Computed values

Within TM, hcp gold is found to have an average volume per atom of 17.1 Å3/atom. As measured, it has a volume of 17.77 Å³/atom (diffraction).
La2S3 (space group Fddd) was studied in DFT-PBEsol, where its average volume per atom equals 30.8 Å3/atom. In the lab, La2S3 (Pnma) shows a volume of 25.78 Å³/atom (diffraction).
Within DFT-r2SCAN, Pd3PtSc4Zn2 (space group Cm) is found to have an average volume per atom of 18.0 Å3/atom.
IrW7 (space group Pm-3) was studied in LAK, where its average volume per atom equals 16.3 Å3/atom.
AlBN2 (space group P-4m2) (P = 10 GPa) was studied in DFT-PBEsol, where its average volume per atom equals 7.8 Å3/atom.
Within DFT-PBEsol, Ag2Ti (space group P6/mmm) is found to have an average volume per atom of 16.5 Å3/atom.
CrRh (space group Pmma) was studied in BLYP, where its average volume per atom equals 13.4 Å3/atom.
Within AM05, Si3O4 (space group Pbam) is found to have an average volume per atom of 10.1 Å3/atom.
CuNbPt2 (space group Pmmm) was studied in DFT-r2SCAN, where its average volume per atom equals 14.9 Å3/atom.
Within DFT-r2SCAN, Cu6NZn2 (space group Fm-3m) is found to have an average volume per atom of 11.7 Å3/atom.
Na2Se4TaTl (space group I-42m) was studied in TM, where its average volume per atom equals 26.6 Å3/atom.
Within DFT-HSE06, ordered Ta0.5Nb0.5N (space group Pmm2) is found to have an average volume per atom of 10.7 Å3/atom.